orthorhombic CoNiGe2 (space group Pmn21, no. 31) | PET-OMat-S (machine-learned potential) | formation energy per atom -0.26 eV atom⁻¹
trigonal ordered Sc0.5In0.5N (space group P3m1, no. 156) | PET-MAD-S 1.6 (machine-learned potential) | lowest optical phonon frequency at Γ (imaginary shown as negative) 73.46 1/cm
hexagonal WSeTe (space group P-6m2, no. 187) | r2SCAN+D3(BJ) | Hill shear modulus 36.84 GPa | Young's modulus (Voigt–Reuss–Hill average) 87.83 GPa | stiffness matrix element C11 172.2 GPa | stiffness matrix element C12 32.24 GPa | stiffness matrix element C13 11.24 GPa
TaTi2Al6 (space group C222), at 10 GPa | r²SCAN (remark: doubtful: the average over energy may be far from the value at the Fermi level itself, and can even change the other way) | density of states within about 0.2 eV of the Fermi energy 0.982 states/eV per atom
trigonal TiNbAlC (space group P-3m1, no. 164), ordered P-3m1 structure with 17% unlike-atom pairs | DFT-LDA (remark: doubtful: it includes the strain energy of another functional's geometry) | E_rel (reference: P-3m1 ordering, 0% unlike pairs) -8.530 meV per atom
cubic NiGaAs (space group F-43m, no. 216), cell parameters taken from NiSiAs | GGA-PBE | magnetization M 0.00 Bohr magnetons per atom
stannite-type Cu2ZnSnSe4, biaxially strained by +3% in the (001) plane | GGA-PBE | energy difference ΔE with respect to the unstrained lattice 7.999 meV per atom
orthorhombic AgTlTeO3 (space group Iba2, no. 45), strained +1.12% in shear between [100] and [010] | rev-vdW-DF2 | theoretical min. direct gap 2.066 eV
monoclinic ordered In0.5Ga0.5S0.5Te0.5 (space group Pm, no. 6) | AM05 | V/N 29.8 Å³ per atom
trigonal ScGe2SbTe5 (space group P3m1, no. 156), biaxially strained by -2.4% in the (0001) plane | HSE | theoretical min. direct gap 0.644 eV
monoclinic ZnSnO3 (space group C2/m, no. 12), uniaxial [010] strain of -1% | PET-OMat-S (machine-learned potential) | V/N 12.7 Å³ per atom
orthorhombic ZrTi2Zn2Sn2 (space group Fmmm, no. 69) | PET-MAD-S 1.6 (machine-learned potential) | formation energy per atom -0.37 eV atom⁻¹
β-NaS (space group P63/mmc) | GGA-PBEsol | E − E(P-62m) 0.37 meV per atom
hexagonal CoRu2Cu (space group P-6m2, no. 187) | GGA-PBE | density of states within about 0.2 eV of the Fermi energy 1.003 states/eV per atom | ⟨vF⟩ 3.662 10⁵ m/s | spin polarization ratio near the Fermi energy 14.92 % | largest local magnetic moment (spin contribution) 1.226 μ_B
Tl2MnGeTe4 (space group I-42m), +1.2% biaxial strain in the (001) plane | GGA-PBEsol | magnetization M 0.00 Bohr magnetons per atom
hexagonal Zr2TiC (space group P63/mmc, no. 194) | GGA-PBEsol | density of states within about 0.2 eV of the Fermi energy 0.626 states/eV per atom
trigonal Ag2AuSn (space group P3m1, no. 156) | SCAN (remark: doubtful: it includes the strain energy of another functional's geometry) | formation energy per atom 0.10 eV atom⁻¹
WCu5 (space group P6322) | GGA-PBE (remark: doubtful: the average over energy may be far from the value at the Fermi level itself, and can even change the other way) | density of states within about 0.4 eV of the Fermi energy 0.679 states/eV per atom
andalusite (Al2SiO5), biaxially strained by -1.5% in the (001) plane | vdW-DF2 | theoretical band gap 4.96 eV [observed: unstrained Al2SiO5 (andalusite, Pnnm): band gap 9.2 eV (300 K, normal-incidence specular reflectance)]
tetragonal Ba2TiTaO6 (space group P4/mmm, no. 123) | SevenNet-l3i5 (machine-learned potential) | formation energy per atom -3.01 eV atom⁻¹
orthorhombic ordered AlAs0.125P0.125Sb0.75 (space group Amm2, no. 38) | mBJ | average electron effective mass 0.27 m_e
trigonal SnGe4Si (space group P3m1, no. 156), biaxially strained by -1.5% in the (11-20) plane | PBE0 | theoretical band gap 0.00 eV
orthorhombic tridymite (SiO2) (space group C2221, no. 20), uniaxial [010] strain of +1.5% | GGA-PBEsol (remark: doubtful) | directionally averaged hole effective mass (harmonic mean) 2.598 m_e
ε-InSe (space group P-6m2, no. 187) | PBE0 | theoretical band gap 1.60 eV [observed: band gap 1.31 eV (4 K, near-band-edge photoluminescence peak)]